When As<sub>2</sub>GaTl (P4/mmm, no. 123) is calculated with PBEsol, the average volume per atom is 22.0 Å³/atom.
When MgIn2GeO6 (P-6m2) is calculated with MACE-MPA-0 (machine-learned potential), the average volume per atom is 12.3 Å³/atom.
When AlAsGaP (R3m, no. 160) ((11-20) plane strained biaxially by +1%) is calculated with GFN1-xTB (tight binding), the average volume per atom is 22.6 Å³/atom.
We ran AM05 on LiNaOS (P3m1, no. 156) and found that its average volume per atom is 16.9 Å³/atom.
We ran r2SCAN on N<sub>2</sub>ScTi (P4/mmm, no. 123) (pressure: 15 GPa) and found that its average volume per atom is 9.9 Å³/atom.
We ran rev-vdW-DF2 on BN (P-6m2) (+1.6% biaxial strain in the (0001) plane) and found that its average volume per atom is 9.1 Å³/atom. In the lab, unstrained BN (F-43m) shows a volume of 5.91 Å³/atom (diffraction).
We ran GFN1-xTB (tight binding) on InGaN2 (P3m1) (+4.5% biaxial strain in the (0001) plane) and found that its average volume per atom is 15.9 Å³/atom.
We ran PBEsol on Cd<sub>3</sub>S<sub>2</sub>Se (P2/m, no. 10) ((001) plane strained biaxially by -0.8%) and found that its average volume per atom is 20.5 Å³/atom.